Computed values

Q: What does MACE-MPA-0 (machine-learned potential) give for monoclinic Al1 Lu1 O3 (Cm, no. 8)?
A: The volume is 12 Å³/atom.

Q: What does MACE-MPA-0 (machine-learned potential) give for orthorhombic Nb1 O2 (Pbca, no. 61) (-2% biaxial strain in the (001) plane)?
A: The volume is 11 Å³/atom.
Measurements on unstrained Nb1 O2 (I41/a) find a volume of 11.71 Å³/atom (diffraction).

Q: What does DFT (r2SCAN) give for MgTiO3 (C2/m)?
A: The volume is 11 Å³/atom.
As measured, MgTiO3 (R-3) has a volume of 10.26 Å³/atom (diffraction).

Q: What does MACE-MPA-0 (machine-learned potential) give for α-Si₃N₄ (P31c, no. 159) (+1% biaxial strain in the (11-20) plane)?
A: The volume is 11 Å³/atom.
When unstrained Si3N4 (P31c) is measured, the volume is 10.49 Å³/atom (diffraction).

Task: estimate the DFT (PBEsol) result for tetragonal Co3 Mo1 Ru3 Ti1 (P4mm, no. 99) (at 6 GPa).
Answer: volume 12 Å³/atom

Task: estimate the DFT (PBEsol) result for 18R-ZnS (started as R3m (form 1)).
Answer: volume 19 Å³/atom
In experiments on ZnS (P63mc), the volume is 19.81 Å³/atom (diffraction).

Q: What does DFT (PBEsol) give for hexagonal Ag1 Si1 Y1 (P6̄2m, no. 189)?
A: The volume is 19 Å³/atom.

Q: What does MACE-MPA-0 (machine-learned potential) give for orthorhombic Cd1 Mg1 O4 Zn2 (Amm2, no. 38)?
A: The volume is 14 Å³/atom.

Task: estimate the PET-MAD-S 1.6 (machine-learned potential) result for monoclinic Al1 Ga1 N2 (Pm, no. 6) (+2.4% biaxial strain in the (010) plane).
Answer: volume 11 Å³/atom

Q: What does PBE+D3(BJ) give for CdSnO3 (R32) (+3% biaxial strain in the (0001) plane)?
A: The volume is 14 Å³/atom.

Task: estimate the MACE-MPA-0 (machine-learned potential) result for rhombohedral Al1 Bi1 O6 Sc2 (R3, no. 146).
Answer: volume 12 Å³/atom

Task: estimate the DFT (LDA) result for hexagonal C1 Mo1 (P6₃/mmc, no. 194).
Answer: volume 10 Å³/atom

Task: estimate the DFT (LDA) result for monoclinic C1 Hf1 N6 Zr6 (Cm, no. 8) (+0.75% biaxial strain in the (100) plane).
Answer: volume 12 Å³/atom

Task: estimate the PBE+D3(BJ) result for trigonal Hf1 S5 Se1 Zr2 (P3m1, no. 156).
Answer: volume 22 Å³/atom

Q: What does PET-OMAD-S (machine-learned potential) give for monoclinic Mg1 Sr1 Te4 (P2₁/c, no. 14)?
A: The volume is 33 Å³/atom.

Q: What does rigid-ion Morse (force field) give for trigonal O2 Ti1 (P3₂21, no. 154)?
A: The volume is 19 Å³/atom.
As measured, O2 Ti1 (P42/mnm) has a volume of 10.40 Å³/atom (diffraction).

Q: What does MEAM (force field) give for tetragonal Co3 Fe2 Ni3 (P4̄m2, no. 115) (-1% biaxial strain in the (001) plane)?
A: The volume is 11 Å³/atom.

Q: What does PET-OMat-S (machine-learned potential) give for Cs5Ag3 (P3m1)?
A: The volume is 69 Å³/atom.

Task: estimate the DFT (PBE) result for zinc-blende AlP (F4̄3m, no. 216).
Answer: volume 21 Å³/atom

Task: estimate the PET-OMat-S (machine-learned potential) result for Cs2Pb2Cl3Br3 (P-4m2).
Answer: volume 41 Å³/atom

Q: What does DFT (PBE) give for trigonal Mg1 O6 Zn5 (P3m1, no. 156) (+1% biaxial strain in the (0001) plane)?
A: The volume is 12 Å³/atom.

Task: estimate the rigid-ion Morse (force field) result for orthorhombic Ge2 O6 Sn1 (C222, no. 21) (at 5 GPa) (remark: doubtful: it relaxed to a cell whose proportions differ from the given one's by over 8%).
Answer: volume 18 Å³/atom

Task: estimate the DFT (PBEsol) result for trigonal Al1 C1 Mo1 Ti1 (P3̄m1, no. 164) (at 2 GPa).
Answer: volume 13 Å³/atom

Task: estimate the MACE-MPA-0+D3(BJ) (machine-learned potential) result for LiInSn2O6 (Pmm2).
Answer: volume 14 Å³/atom